Calculated properties

| compound | space group | method | remark | result | lab value |
|---|---|---|---|---|---|
| CuMg$_2$GaSe$_4$ | I-42m | DFT-HSE06 | - | theoretical least direct gap 2.21 eV; theoretical band gap with spin-orbit coupling 2.15 eV | - |
| Ba$_2$Ti$_5$O$_9$ | Pmm2 | r2SCAN+U | - | theoretical least direct gap 0.39 eV | - |
| Ba$_7$HfN$_6$ | Pbcn | DFT-HSE06 | - | theoretical least direct gap 2.14 eV | - |
| BaZnOS | Cmcm | DFT-HSE06 | - | theoretical least direct gap 3.76 eV; theoretical band gap with spin-orbit coupling 3.37 eV | band gap = 3.9 eV (powder, diffuse reflectance) |
| RbBaPO4 | Pnma | DFT-HSE06 | - | theoretical least direct gap 6.97 eV; theoretical band gap with spin-orbit coupling 6.97 eV | - |
| ZnPdF$_6$ | R-3 | DFT-HSE06 | - | theoretical least direct gap 3.92 eV; theoretical band gap with spin-orbit coupling 3.93 eV | - |
| triclinic ZnMoO$_4$ | - | DFT-HSE06 | - | theoretical least direct gap 5.37 eV; density 4.26 g/cm³; energy above competing phases -23 meV/atom | optical gap = 3.96 eV (roughly, as the cut-off of a 2 mm thickness, at an unstated temperature, by optical transmission, on a single crystal), density = 4.34 g/cm³ |
| K2Cd(SeO4)2·2H2O | P-1 | DFT-HSE06 | - | theoretical least direct gap 5.33 eV | - |
| Mg4Sb2O9 | P-1 | DFT-HSE06 | - | theoretical least direct gap 4.31 eV; theoretical band gap with spin-orbit coupling 4.21 eV | - |
| Y$_2$(CN$_2$)$_3$ | R-3c | DFT-HSE06 | - | theoretical least direct gap 5.33 eV | - |
| tetradymite (Bi2Te2S) | R-3m | r2SCAN+rVV10 | - | theoretical least direct gap 0.60 eV | band gap = 0.22 eV (polycrystal, from the Seebeck coefficient against temperature) |
| Li2MnN2 | P-3m1 | r2SCANh | - | theoretical least direct gap 2.04 eV; density 3.94 g/cm³; energy above competing phases -1 meV/atom | - |
| MgAg2SiTe4 | I-42m | r2SCANh | - | theoretical least direct gap 1.52 eV; theoretical band gap with spin-orbit coupling 1.32 eV; density 5.18 g/cm³; energy above competing phases 16 meV/atom | - |
| Cu3SnP7 | P21/m | HSEsol | - | theoretical least direct gap 1.14 eV; density 4.61 g/cm³; energy above competing phases 10 meV/atom | - |
| Sr$_2$P$_2$O$_7$ | P-1 | DFT-HSE06 | - | theoretical least direct gap 7.05 eV; density 3.81 g/cm³; energy above competing phases 7 meV/atom | Sr2P2O7 (α, Pna21): density = 3.65 g/cm³ (X-ray) |
| cubic PbHfO$_3$ | Pm-3m | DFT-HSE06 | - | theoretical least direct gap 3.50 eV; theoretical band gap with spin-orbit coupling 3.12 eV | PbHfO3 (perovskite, Pbam): band gap = 3.4 eV (optical measurement) |
| Bi$_6$MoO$_{12}$ | R-3 | DFT-HSE06 | - | theoretical least direct gap 2.98 eV | - |
| Na$_2$UTiO$_6$ | R3 | DFT-HSE06 | - | theoretical least direct gap 4.10 eV | - |
| ErGaF$_6$ | Fm-3m | DFT-HSE06 | 4f levels left out | theoretical least direct gap 9.02 eV; theoretical band gap with spin-orbit coupling 9.01 eV | - |
| TlAuTe$_3$ | C2/c | r2SCAN+rVV10 | - | theoretical least direct gap 1.02 eV | - |
| cadmium sulphite (CdSO3) | P2_1/c, monoclinic | DFT-HSE06 | - | theoretical least direct gap 5.24 eV | - |
| La$_3$BiO$_7$ | Cmcm | DFT-HSE06 | - | theoretical least direct gap 3.20 eV; theoretical band gap with spin-orbit coupling 2.96 eV; density 7.04 g/cm³; energy above competing phases -43 meV/atom | - |
| CuAlSeS | Cc | DFT-HSE06 | - | theoretical least direct gap 2.70 eV; theoretical band gap with spin-orbit coupling 2.69 eV | - |
| SrMg$_2$Bi$_2$ | P-3m1 | DFT-HSE06 | - | theoretical least direct gap 1.06 eV; theoretical band gap with spin-orbit coupling 0.41 eV | - |